Calculations on Pt$_4$PbBi$_2$Sb [Pmm2, orthorhombic] (biaxial ε$_∥$ = -1.5%, (001) plane) with SevenNet-l3i5 (machine-learned potential) yield a mean atomic volume of 23 Å³/atom.
In the lab, unstrained Se (P3121) shows a volume of 27.26 Å³/atom (diffraction). With PBE+D3, we obtain for t-Se (biaxial ε$_∥$ = +1.2%, (11-20) plane) a mean atomic volume of 26 Å³/atom.
Calculations on SnMoS4 [Cm] with r²SCAN+D3(BJ) yield a density of states N(E) averaged over approximately E$_F$ ± 0.2 eV of 0.289 states/eV per atom.
Calculations on InScAl$_2$N$_4$ [P3m1, trigonal] (biaxial ε$_∥$ = +2%, (10-10) plane) with PBE yield a mean atomic volume of 13 Å³/atom.
With SCAN, we obtain for ZnHfO$_3$ [R3c, rhombohedral] a calculated smallest direct gap of 4.157 eV.
Calculations on La2ScAlO6 [P4/mmm] (at 2 GPa) with PBE yield a unit-cell edge length a of 5.521 Å, a cell parameter along the c axis of 3.974 Å, a theoretical density of 6.112 g/cm3, a ⟨d$_{NN}$⟩ of 2.079 Å, a min. La–1NN distance of 2.760 Å and a maximum first-shell bond length around lanthanum of 2.787 Å.
With PET-OMat-S (machine-learned potential), we obtain for Sc$_4$In$_3$N$_7$ [Cm, monoclinic] a Voigt–Reuss–Hill shear modulus of 110.6 GPa and a VRH-averaged elastic modulus E of 275.3 GPa.
With LDA, we obtain for Hf$_3$SnO$_8$ [P-4m2, tetragonal] (at 6 GPa) a calculated smallest direct gap of 2.766 eV.
With LDA, we obtain for Ge$_4$SSe$_2$Te [Pm, monoclinic] (ordered Pm structure with 67% unlike-atom pairs) (remark: doubtful: it includes the strain energy of another functional's geometry) an E − E(Pm order, 44% unlike pairs) of -0.767 meV per atom.
Calculations on TaWC$_2$ [R-3m, rhombohedral] (uniaxial strain ε = +2.4% along [0001]) with PBE yield a unit-cell edge length a of 3.113 Å, a cell parameter along the c axis of 15.67 Å, a theoretical density of 14.72 g/cm3, a ⟨d$_{NN}$⟩ of 2.216 Å, a min. Ta–1NN distance of 2.233 Å and a maximum first-shell bond length around tantalum of 2.233 Å.
Experiment gives GaN (F-43m) a band gap of 3.23 eV (zincblende, 298 K). Calculations on zinc-blende GaN [F-43m] with HSE06 yield a calculated band gap E$_g$ of 2.9 eV.
Calculations on MgSnZn$_2$O$_4$ [P-42m, tetragonal] (at 12 GPa) with MACE-MPA-0+D3(BJ) (machine-learned potential) yield a mean atomic volume of 12 Å³/atom.